DFT results

AsTe [Fm-3m] (+2.4% shear deformation between [001] and [110]) was studied in r²SCAN (remark: doubtful: the k-mesh, or the interpolation on it, may be too coarse), where its energy relative to the unstrained cell equals 0.253 meV/atom and its shear stress equals 0.197 GPa.
Within r²SCAN, Mn3FeHg2Al2 [Fmmm] (remark: doubtful) is found to have a shear modulus (Hill average) of 50.73 GPa, a Young's modulus (Hill average) of 129.7 GPa, a Poisson's ratio (Hill average) of 0.278, a longitudinal speed of sound in a polycrystal of 4.307 km/s, a transverse speed of sound in a polycrystal of 2.387 km/s and an elastic Debye temperature of 315.8 K.
AgGe2P3 [Imm2] was studied in PET-OMAD-S (machine-learned potential), where its formation energy equals 0.00 eV per atom.
Hf2Si5C7 [R3m] was studied in r²SCAN, where its volume equals 11.9 Å³ per atom.
Within GGA-PBEsol, V2MoCoIr2Si3 [Amm2] is found to have a density of states within about 0.2 eV of the Fermi level of 0.999 states/eV per atom, a spin polarisation near the Fermi level of 17.20 % and a largest spin moment on one atom of 0.874 μB.
Cu2ZnTiS2Se2 [Ama2] was studied in optPBE-vdW, where its calculated band gap equals 0.00 eV.
D022 TaPd3 [I4/mmm] was studied in MS-PBEl, where its density of states within about 0.2 eV of the Fermi level equals 0.342 states/eV per atom and its mean Fermi velocity equals 5.442 10⁵ m/s.
KIn3P2Te2 [P-4m2] was studied in CAM-B3LYP, where its calculated band gap equals 3.68 eV.
dithallium selenide [P-3m1] was studied in WC, where its elastic constant C33 equals 21.59 GPa, its elastic constant C44 equals 19.47 GPa, its Poisson's ratio (Hill average) equals 0.306, its longitudinal speed of sound in a polycrystal equals 2.045 km/s, its transverse speed of sound in a polycrystal equals 1.081 km/s and its elastic Debye temperature equals 114.1 K.
Within GGA-PBEsol, Y2NiAl4Ge2 [I4/mmm] is found to have a density of 5.014 g/cm³, a mean distance to the nearest neighbour of 2.607 Å, a lattice constant a of 4.109 Å, a lattice constant c of 19.21 Å and a mean distance from the Ni site to its 8 nearest neighbours of 2.431 Å. Experimentally, Y2NiAl4Ge2 (I4/mmm) has a = 4.137 Å (polycrystal, powder XRD).
Within DFT-LDA, Ti2GaN [P63/mmc] (+0.75% uniaxial strain along [0001]) is found to have a density of states within about 0.2 eV of the Fermi level of 0.417 states/eV per atom.
Within GGA-PBEsol, CeRu2CP [Cmcm] (biaxial ε∥ = +1.5%, (001) plane) is found to have an energy relative to the unstrained cell of 6.927 meV/atom and a mean in-plane stress, positive in tension of 5.065 GPa.